Calculated properties

Compound	Symmetry	measured	Method	Static dielectric constant κ
KMg$_3$AlSi$_3$O$_{10}$(OH)$_2$	P1	KMg3AlSi3O10(OH)2 (phlogopite, C2/m): static permittivity = 6 (at 1 GHz, natural mica)	r2SCAN meta-GGA	6.3
KSrIrWO$_6$	F-43m	-	DFT (PBEsol)	23.8
Gd$_2$Si$_3$O$_9$	P6$_3$/mcm	-	r2SCAN, with HSE06's ε∞	8.2
NbVO$_5$	P2$_1$/c	-	r2SCAN+U+rVV10	47.7
SrB$_2$O$_4$	Pccn	-	r2SCAN0	6.2
Mg$_2$ZnS$_3$	Cmc2$_1$	-	r2SCAN meta-GGA	7.0
YCrWO6	P312	-	r2SCAN, with HSE06's ε∞	22.3
Cs$_2$Hf$_3$O$_6$(O$_2$)	C2/m	-	HSE06 hybrid DFT	9.6
Li$_5$Ti$_4$Nb$_5$SiO$_{25}$	P1	-	r2SCAN meta-GGA	32.3
ZrNbO3N	Pca21	-	HSE06 hybrid DFT	31.4
YTiRuO$_6$	P2/c	-	HSE06 hybrid DFT	29.0
K$_2$AgAuS$_2$	C2/m	-	r2SCANh	7.7
V7SbO20	P1	-	r2SCAN+rVV10	32.1
ordered Zr$_{0.25}$Ti$_{0.75}$O$_2$	P2	-	r2SCANh	56.8
BOF	Pbca	-	r2SCAN meta-GGA	3.9
CsLuHgTe3	Cmcm	-	HSEsol	13.3
MoB2O6	C2	-	HSE06 hybrid DFT	4.3
Ca$_2$TeF$_2$	P-3m1	-	r2SCAN meta-GGA	11.2
Rb$_4$LiSn$_8$TeBr$_3$Cl$_{16}$	P1	-	HSEsol	21.2
SrTaO$_2$N	Cc	SrTaO2N (alloy, I4/mcm): static permittivity = 80 (film, capacitance)	r2SCANh	63.8
NaReO$_4$	P-1	-	r2SCANh	4.0
NaCaBr$_3$Cl$_2$	Pnma	-	r2SCAN meta-GGA	12.0
NaAl(CN2)2	C2/m	-	B3LYP	8.1
Na$_3$Li$_2$Cu$_3$Ti$_4$O$_{12}$	C2/m	-	r2SCAN+U	20.9
LaSc$_3$C$_3$	R3c	-	HSEsol	55.2
Lu$_2$O$_3$	C2/m	Lu2O3 (Ia-3): static permittivity = 12.9 (293 K, at 0.5 to 1.5 MHz)	PBE0	14.8
CaCu$_2$SnGeTe$_4$	P1	-	r2SCAN+rVV10	69.7
ScNb$_3$O$_6$	R-3c	-	r2SCANh	14.3
FeTi$_6$SbO$_{16}$	P2	-	r2SCAN+U, with HSE06's ε∞	41.2
Li$_2$TiS$_3$	R-3	-	HSE06 hybrid DFT	40.7
Ba4Mg2B3C9O15N9	P1	-	HSE06 hybrid DFT	8.4
BeGaAlTiO$_6$	Cm	-	DFT (PBEsol)	40.8